Ru2TiGe (space group P4/mmm) by Boltzmann equation in r2SCAN+rVV10 (remark: without scattering by electrons; metallic, and in good metals electrons carry most of the heat; the lattice part leaves out scattering by electrons, so may be too high) => κL anisotropy (max/min) at 300 K from the r²SCAN phonon BTE 1.38, 300 K lattice thermal conductivity (LTC) in the lowest-κ direction from r2SCAN Boltzmann transport calculations 13.96 W/m-K, average lattice thermal conductivity at 300 K (r2SCAN+rVV10) 17.5 W/m-K; vs experimental value: Ru2TiGe (Fm-3m): thermal conductivity = 11.2 W/(m K) (polycrystal, 300 K, less the electrons' part, PPMS thermal transport)
Pt3MnO8 (space group #26) by Boltzmann equation in r2SCAN (remark: without scattering by spins) => κL anisotropy (max/min) at 300 K from the r²SCAN phonon BTE 2.86, 300 K lattice thermal conductivity (LTC) in the lowest-κ direction from r2SCAN Boltzmann transport calculations 26.95 W/m-K, mean phonon thermal conductivity at 300 K calculated with the r2SCAN functional 46.6 W/m-K